First-principles data

CsF₆RbTe (space group P3), neutral Liᵢ center, supercell of 27 atoms by AM05 => total spin magnetic moment of the cell 1 μB, largest local spin magnetic moment μ_spin 0.380 μB
(10-10) Be₃Cd₂Se₃Te₃Zn surface (space group P31m), t_film = 18.3 Å by sX-LDA => E_vac − E_VBM 6.0 eV
Na2RaAs2 (space group I4/mmm), P substituting for As, 1 in 18 by TM (remark: doubtful: it includes the strain energy of another functional's geometry) => substitution energy 0.2 eV
BaCsH₆Ir (space group F-43m), Ni_Ir center, substitution level 1/8 by HSE06 => calculated largest gap near EF 2.737 eV, total spin magnetic moment of the cell 1 μB, largest local spin magnetic moment μ_spin 0.419 μB
(10-10) AuCa₃Ge₂In₃ surface (space group P-62m), t_film = 6.3 Å by vdW-DF2 => E_vac − EF 3.8 eV
MoNiB2 (space group P21/m), neutral Ni vacancy, 32-atom cell by BEEF-vdW => average DOS within approximately ±0.4 eV of the Fermi level 0.322 states/eV per atom
(11-20) CuGaZr surface (space group P-6m2), t_film = 10.4 Å by r2SCAN => average DOS within approximately ±0.2 eV of the Fermi level 0.609 states/eV per atom
hexagonal lithium antimonide by r2SCAN => cell parameter a 4.677 angstrom, c 8.324 angstrom; vs experiment: a = 4.689, c = 8.328 Å